| crystal | space group | system | theory | remark | result | experimental value |
|---|---|---|---|---|---|---|
| LiCa4B3N6 | Im-3m | neutral hydrogen interstitial, 28 atoms per supercell | r2SCAN+D3(BJ) | - | calculated widest gap near the Fermi level 1.512 eV; calculated gap between filled and empty levels 0.570 eV | - |
| La2Ru3Co | R-3m | neutral ruthenium on the lanthanum site, 24-atom cell, μi = μi(pure element) | PET-OMat-S (machine-learned potential) | - | defect formation energy 2.46 eV | - |
| A15 Mo3Si | Pm-3n | Pd substituting for Si, 25% Pd | PBEsol | - | density of states within about 0.4 eV of the Fermi level 0.535 states/eV per atom | - |
| ZrSe2 | Pca21 | (100) surface, 13.3 Å film | rev-vdW-DF2 | - | electron affinity 3.55 eV | ZrSe2 (P-3m1): electron affinity 5.02 eV ((001) face, photoemission threshold minus known band gap) |
| Fe2NiAs | I-4 | (110)-oriented surface, t_film = 12.9 Å | r²SCAN | doubtful: it includes the strain energy of another functional's geometry | surface energy 0.74 J/m2 | - |
| WPd3Cu2 | P4/mmm | silver incorporated on the copper sublattice, substitution level 1/8 | LDA | - | density of states within about 0.4 eV of the Fermi level 0.653 states/eV per atom | - |
| LaAl2Si2 | P-3m1 | neutral La vacancy, 45-atom cell, from the pure elements | HSE06 | doubtful: it includes the strain energy of another functional's geometry | defect formation energy 3.56 eV | - |
| Rh4Pt | I4/m | - | PET-OMat-S (machine-learned potential) | - | energy of formation -0.02 eV/atom | - |